Calculated properties

Compound	Space group	Case	experimental value	Theory	Remark	Result
hafnium molybdenum germanide (HfMoGe)	Pnma	+1.5% uniaxial strain along [010], other dimensions held	-	r2SCAN meta-GGA	-	average nearest-neighbor distance 2.640 angstrom; shortest Hf nearest-neighbour distance 2.770 angstrom; longest center-to-vertex distance in the Hf coordination polyhedron 3.152 angstrom
hafnium tantalum vanadium nitride (Hf2TaV3N6)	R32	on the lattice of Hf2TaNb3N6	-	PBEsol+DMFT	-	largest long-lived d-shell local moment in the paramagnetic state 0.251 μB; largest unscreened (instantaneous) d-shell local moment 1.758 μB; quasiparticle mass enhancement 1/Z 1.218
calcium aluminum telluride (Ca3Al2Te6)	R3	-3% biaxial strain in the (0001) plane, other dimensions held	-	HSE06 hybrid DFT	-	theoretical bandgap 1.9 eV
intermetallic CaMgPd2Ga2	P-3m1	-	-	HISS	-	DOS within ~0.2 eV of E_F 0.301 states/eV per atom
Cd4S3Te	Cmmm	-	-	DFT (PBEsol)	-	formation energy per atom -0.4 eV/atom
ordered BaS0.5Te0.5	R-3m	-	-	HSE06 hybrid DFT	-	average volume per atom 38 Å³/atom
intermetallic TiNbAl6	Cmmm	-	-	MACE-MPA-0 (machine-learned potential)	-	formation energy per atom -0.4 eV/atom
In2MgGeN4	Pm	-	-	r2SCAN0	-	theoretical lowest direct band-gap energy E_dir 2.317 eV
Cd5S3Se2	Immm	-	-	DFT (PBEsol)	-	formation energy per atom -0.5 eV/atom
RbCO3	R-3c	-	-	LAK	doubtful: it includes the strain energy of another functional's geometry	formation energy per atom -1.5 eV/atom
PdBaSiGe2	I4mm	+2% biaxial strain in the (100) plane	-	DFT (PBEsol)	-	lowest optical phonon frequency at Γ (imaginary shown as negative) 103.3 1/cm
gallium aluminum nitride (Ga2AlN3)	P3m1	-	Ga2AlN3 (alloy, P63mc): band gap = 4.09 eV (film, photoluminescence peak)	DFT-LDA	-	theoretical lowest direct band-gap energy E_dir 2.379 eV
Ti6In2CN	Fm-3m	-	-	PET-OMAD-S (machine-learned potential)	-	compression modulus 147 GPa
cadmium tin sulfide (CdSnS2)	P4/mmm	-	-	r2SCAN meta-GGA	-	DOS within ~0.2 eV of E_F 0.158 states/eV per atom; average Fermi velocity 6.885 10⁵ m/s
La2NiPtSi2	Pc	-	-	SCAN+rVV10	-	average volume per atom 21 Å³/atom
SbSeCl	Cmc21	-	-	DSH	-	theoretical bandgap 1.6 eV